First-principles data

PdNb3S6 (P6322)
functional: DFT (r2SCAN)
atomic volume: 18 Å^3/atom

MgKBO3 (P213, #198)
functional: DFT (r2SCAN)
atomic volume: 13 Å^3/atom
expt.: volume = 13.30 Å³/atom (295 K, diffraction)

Li3LaAs2 (lithium lanthanum arsenide) (P-3m1, #164)
functional: hybrid DFT (HSE06)
atomic volume: 19 Å^3/atom

scandium monogermanide (Fm-3m, #225)
functional: DFT (r2SCAN)
atomic volume: 21 Å^3/atom